Compound & Symmetry & experiment & Theory & Reuss bulk modulus at 300 K by PBEsol [GPa] \\
\hline
Cs2NaGaF6 & Fm-3m & - & PBEsol, Reuss's bound at 300 K & 34 \\
Si & P2/m & Si (diamond, Fd-3m): bulk modulus 98 GPa & PBEsol, Reuss's bound at 300 K & 71 \\
AcTaO4 & C2/c & - & PBEsol, Reuss's bound at 300 K & 110 \\
YBO3 & R-3c & YBO3 (monoclinic pseudo-vaterite, C2/c): bulk modulus 164 GPa (high-pressure powder XRD) & PBEsol, Reuss's bound at 300 K & 137.2 \\